DFT results

Task: estimate the GGA-PBEsol result for Ge2PtTi6 in #189.
Answer: density of states within about 0.2 eV of the Fermi level 0.936 states/eV per atom, shear modulus (Hill average) 68.06 GPa, Young's modulus (Hill average) 177.0 GPa, elastic constant C11 246.6 GPa, elastic constant C12 101.8 GPa and elastic constant C13 119.6 GPa

Q: What does r2SCAN meta-GGA give for Au2Fe3Ho in #191 (on the lattice of HoFe3Cu2)?
A: The density of states within about 0.2 eV of the Fermi level is 1.338 states/eV per atom, the spin polarisation near the Fermi level is -72.56 % and the largest spin moment on one atom is 3.789 μB.

Task: estimate the r2SCAN meta-GGA result for NiCuAsO in P4/nmm (remark: doubtful).
Answer: density of states within about 0.2 eV of the Fermi level 0.599 states/eV per atom

Task: estimate the r2SCAN meta-GGA result for IrZn7 in #225.
Answer: density of states within about 0.2 eV of the Fermi level 0.403 states/eV per atom

Q: What does DFT-LDA give for Ti6RhPd in Pm-3 (on the lattice of V6RhPd) (remark: doubtful: the average over energy may be far from the value at the Fermi level itself, and can even change the other way)?
A: The density of states within about 0.2 eV of the Fermi level is 1.224 states/eV per atom.

Q: What does HSE06 hybrid DFT give for MoPtSe6V in #8?
A: The density of states within about 0.2 eV of the Fermi level is 0.199 states/eV per atom.

Task: estimate the SCAN+rVV10 result for AgCu2PbSe4 in #121.
Answer: density of states within about 0.2 eV of the Fermi level 0.518 states/eV per atom

Q: What does HISS give for Co2CuPt in #99?
A: The density of states within about 0.2 eV of the Fermi level is 0.353 states/eV per atom, the spin polarisation near the Fermi level is -41.89 % and the largest spin moment on one atom is 2.197 μB.

Task: estimate the PBEsol+SOC result for FeB2 (iron diboride) in #59.
Answer: density of states within about 0.2 eV of the Fermi level 0.294 states/eV per atom

Task: estimate the optB88-vdW result for Al4Co2RhRu in #139.
Answer: density of states within about 0.2 eV of the Fermi level 0.281 states/eV per atom

Q: What does HSE12 give for B2 RuV in #221?
A: The density of states within about 0.2 eV of the Fermi level is 1.052 states/eV per atom, the mean Fermi velocity is 4.432 10⁵ m/s, the elastic constant C11 is 325.0 GPa, the elastic constant C12 is 276.9 GPa and the elastic constant C44 is -3.77 GPa.

Task: estimate the SCAN result for Hf5ZrSe3 in R3 (on the lattice of Hf5ZrS3).
Answer: density of states within about 0.2 eV of the Fermi level 0.254 states/eV per atom

Q: What does LAK give for Cu6SbSn in #187?
A: The density of states within about 0.2 eV of the Fermi level is 0.221 states/eV per atom.

Task: estimate the r2SCAN meta-GGA result for hcp Co in P63/mmc.
Answer: density of states within about 0.2 eV of the Fermi level 0.791 states/eV per atom, mean Fermi velocity 3.932 10⁵ m/s, spin polarisation near the Fermi level -68.86 %, largest spin moment on one atom 1.827 μB and energy relative to the Pm-3n structure -60.19 meV/atom
Measurements on Co (P63/mmc) find an ordered moment of 1.71 μB (powder, for Co).

Task: estimate the HSE06 hybrid DFT result for In2AsSb2P5 in I-4m2.
Answer: density of states within about 0.2 eV of the Fermi level 0.280 states/eV per atom

Q: What does DFT-LDA give for Ba2IrNiCd4 in Amm2?
A: The density of states within about 0.2 eV of the Fermi level is 0.554 states/eV per atom.